Simulation summary

cubic Al4N3P (P-43m), P = 12 GPa / PET-OMat-S (machine-learned potential) / cell volume per atom: 12.0 Å³ per atom
orthorhombic AuGaSSe (I212121) / DFT-HSE06 / cell volume per atom: 22.8 Å³ per atom
cubic ordered Sc0.75Al0.25N (Pm-3m), under uniaxial strain of -2.25% in the [001] direction / DFT-PBEsol / cell volume per atom: 10.4 Å³ per atom
orthorhombic CsBi2F7 (Cmmm), under uniaxial strain of -0.75% in the [001] direction / optB88-vdW / cell volume per atom: 20.1 Å³ per atom
rhombohedral KNa2Au3SbP (R3m), ε_biax = -0.8% in the (0001) plane / PET-OMat-S (machine-learned potential) / cell volume per atom: 25.5 Å³ per atom
cubic perovskite strontium metasilicate, P = 10 GPa / DFT-PBEsol / cell volume per atom: 9.3 Å³ per atom; vs measured: SrSiO3 (C2/c) at ambient pressure: volume = 14.92 Å³/atom (293 K, diffraction)
Mo2CoB2 (Immm), +1% biaxial strain in the (001) plane / BEEF-vdW / cell volume per atom: 10.5 Å³ per atom
W4Si3C (Fmm2) / DFT-r2SCAN / cell volume per atom: 13.8 Å³ per atom